Calculated properties

PBEsol+DMFT predicts that MnRu$_{2}$As (Fm$\bar{3}$m) has a highest long-lived on-site d-electron moment in the paramagnetic (PM) phase of 3.497 μ_B and a largest instantaneous d-shell moment m$_{inst}$ of 3.665 μ_B. r2SCAN+SOC gives Nb substituting for V (site 1 of 2) in CaV3Sb4 (Fmmm) (1 in 12) (remark: doubtful: it includes the strain energy of another functional's geometry) a substitution energy of -0.1 eV. r2SCAN+SOC gives the (110) RuOsTe$_{4}$ surface (P2/m) (9.6 Å thick layer) (remark: doubtful: it includes the strain energy of another functional's geometry) a surface energy γ of 0.8 J m-2. DFT-LDA predicts that the (0001) NiAl$_{6}$ surface (R$\bar{3}$) (11.2 Å thick layer) (remark: doubtful: it includes the strain energy of another functional's geometry) has a surface energy γ of 1.0 J m-2. MVS gives the (100) CaIrPtSi$_{2}$ surface (P4/nmm) (8.2 Å thick layer) a vacuum work function of 4.1 eV. HSE06 hybrid DFT predicts that the neutral hydrogen vacancy in Cs$_{3}$H$_{2}$Br (P$\bar{3}$m1) (periodic cell with 24 atoms) has a theoretical largest eigenvalue gap in the neighborhood of the Fermi level of 2.582 eV, a theoretical ε(lowest unoccupied) − ε(highest occupied) of 0.862 eV, a cell spin magnetic moment of 1 μ_B and a maximum spin magnetic moment on a single atom of 0.017 μ_B. SOGGA predicts that the (10$\bar{1}$0) MgLa$_{3}$Al$_{2}$ surface (P$\bar{3}$m1) (9.3 Å thick layer) has a D(E) averaged from about 0.2 eV below to about 0.2 eV above E$_{F}$ of 0.901 states/eV per atom. DFT-LDA predicts that the (10-10) surface of wurtzite CdTe (P63mc) (4.0 Å film) has a theoretical smallest direct gap of 1.813 eV. As measured, CdTe (P63mc) has a band gap of 1.47 eV (film, UV-Vis absorption).